Within Buckingham (force field), TiO2(B) (space group C2/m) (+2.4% [010] uniaxial strain) is found to have a mean atomic volume of 12.1 Å^3/atom. In experiments on unstrained TiO2 (P42/mnm), the volume is 10.38 Å³/atom (diffraction).
Within BLYP, MnBeSeS (space group Pmm2) (remark: not the ground state) is found to have a harmonic average of the effective mass of holes over crystal directions of 0.488 m₀ and a largest local magnetic moment (spin contribution) of 4.438 μ_B.
NiTiSi4 (space group F222) (at a pressure of 20 GPa) was studied in rev-vdW-DF2, where its mean atomic volume equals 12.0 Å^3/atom.
Ti2ZrBa3O9 (space group P4/mmm) (-1.5% equibiaxial strain in (100)) was studied in GGA-PBEsol, where its average in-plane normal stress (+ tensile, − compressive) equals -5.845 GPa.